When orthorhombic NbV5 in Cmmm, orthorhombic is calculated with GGA-PBEsol, the lattice constant a is 4.267 Å, the lattice constant b is 12.85 Å, the lattice constant c is 3.011 Å, the density is 6.995 g/cm³ and the mean distance to the nearest neighbour is 2.531 Å.
Experimentally, Te (A8 (Se type), hexagonal, P3121) at ambient pressure has a = 4.457, c = 5.927 Å (298 K). Experimentally, Te (hexagonal-rhombohedral, P3121) at ambient pressure has a density of 6.24 g/cm³ (293 K). We ran r²SCAN on trigonal tellurium (Te) in P3121, trigonal (at 1.5 GPa) and found that its lattice constant a is 4.409 Å, its lattice constant c is 5.948 Å, its density is 6.348 g/cm³, its mean distance to the nearest neighbour is 2.859 Å, its shortest distance from Te to its first shell of neighbours is 2.859 Å and its longest distance from Te to its first shell of neighbours is 2.859 Å.
As measured, KMgBi (P4/nmm) at ambient pressure has a = 4.881, c = 8.377 Å (295 K, powder X-ray diffraction). When KMgBi in P4/nmm (at 2 GPa) is calculated with r²SCAN, the lattice constant a is 4.797 Å, the lattice constant c is 8.143 Å, the density is 4.827 g/cm³, the mean distance to the nearest neighbour is 3.153 Å, the shortest distance from K to its first shell of neighbours is 3.563 Å and the longest distance from K to its first shell of neighbours is 3.737 Å.
We ran r²SCAN on tetragonal ordered Ga0.8Al0.2N in I-4m2, tetragonal (at 2 GPa) and found that its lattice constant a is 3.158 Å, its lattice constant c is 22.29 Å, its density is 5.617 g/cm³, its mean distance to the nearest neighbour is 1.926 Å, its shortest distance from Al to its first shell of neighbours is 1.890 Å and its longest distance from Al to its first shell of neighbours is 1.890 Å.